mBEEF predicts that Mg2HgZnTe4 (space group Pmm2) has an atomic volume of 32.6 Å3/atom.

DFT-LDA gives LiCd2GaS4 (space group I-42m) ((001) biaxial strain, ε = +1.5%) an atomic volume of 21.7 Å3/atom.

r²SCAN gives CsNaHgO2 (space group I4mm) an atomic volume of 24.4 Å3/atom.

GGA-PBEsol predicts that Hf5TiSn2 (space group I4/mmm) has an atomic volume of 20.4 Å3/atom.

HSEsol predicts that W2RuN (space group P-6m2) has an atomic volume of 12.1 Å3/atom.

MS-B86bl gives Mn2Fe2N (space group P4/mmm) an atomic volume of 11.6 Å3/atom.

GGA-PBEsol gives potassium dithiomolybdate (K2MoO2S2) (space group C2/c) an atomic volume of 22.9 Å3/atom.

GFN1-xTB (tight binding) predicts that Ga3Al4P6As (space group R3m) has an atomic volume of 21.9 Å3/atom.

GGA-PBEsol gives TiSiC2 (space group P3m1) an atomic volume of 11.5 Å3/atom.

GGA-PBEsol predicts that Ti2Ta4CN5 (space group P3m1) has an atomic volume of 10.4 Å3/atom.

GGA-PBEsol gives ZnTe (space group P6422) an atomic volume of 25.1 Å3/atom. As measured, ZnTe (F-43m) has a volume of 28.22 Å³/atom (diffraction).

GGA-PBEsol predicts that GeSn3 (space group Cmme) has an atomic volume of 33.5 Å3/atom.

PET-OMAD-S (machine-learned potential) gives Cd2SeTe (space group Pmn2_1) an atomic volume of 31.0 Å3/atom.

GGA-PBEsol gives NbTi2InB (space group P4/mmm) an atomic volume of 16.0 Å3/atom.

r²SCAN gives Ga3Al2As3P2 (space group Cm) an atomic volume of 21.8 Å3/atom.

GGA-PBEsol predicts that Ac2O3 (space group P-3m1) has an atomic volume of 17.8 Å3/atom. Experiment gives it a volume of 18.16 Å³/atom (diffraction).

GGA-PBEsol predicts that W4Si3Ge5 (space group Imm2) has an atomic volume of 14.3 Å3/atom.

PET-OMAD-S (machine-learned potential) predicts that In3Ga2AsSb4 (space group R3m) (-0.75% uniaxial strain along [0001]) has an atomic volume of 30.7 Å3/atom.

HISS gives Ti4AgAl3 (space group I4/mmm) an atomic volume of 16.2 Å3/atom.

MACE-MPA-0 (machine-learned potential) predicts that Na2H4O2BrI (space group Pmm2) has an atomic volume of 18.3 Å3/atom.

MACE-MPA-0 (machine-learned potential) gives TiTa5Pt2 (space group P-4m2) an atomic volume of 17.0 Å3/atom.

DFT-LDA predicts that InPS4 (space group I-4) (+1% uniaxial strain along [001]) has an atomic volume of 22.5 Å3/atom. Measurements on unstrained InPS4 (I-4) find a volume of 23.87 Å³/atom (diffraction).

HSE predicts that AgCuIn2Te4 (space group I-4) (under 2 GPa) has an atomic volume of 31.0 Å3/atom.

SCAN+rVV10 gives C2ClNO (space group P-1) (under 1.5 GPa) an atomic volume of 14.7 Å3/atom.

vdW-DF3-opt1 predicts that CaSeS (space group Cmcm) has an atomic volume of 23.7 Å3/atom.

GGA-PBEsol gives Sr2AgSn (space group C2) an atomic volume of 32.0 Å3/atom.

r2SCAN+SOC predicts that Ti3MoSi2 (space group Fmm2) has an atomic volume of 15.0 Å3/atom.

PET-OMAD-S (machine-learned potential) predicts that ZnVN2 (space group R-3m) has an atomic volume of 9.1 Å3/atom.

PET-OMat-S (machine-learned potential) gives CGe (space group C2/m) an atomic volume of 12.4 Å3/atom.

GGA-PBEsol gives PbRuTeO6 (space group P312) ((0001) biaxial strain, ε = -2%) an atomic volume of 13.9 Å3/atom.

r²SCAN gives Cd3ZnTe4 (space group Pmm2) an atomic volume of 33.5 Å3/atom.

GGA-PBEsol gives La2AgAl7 (space group P-4m2) an atomic volume of 20.6 Å3/atom.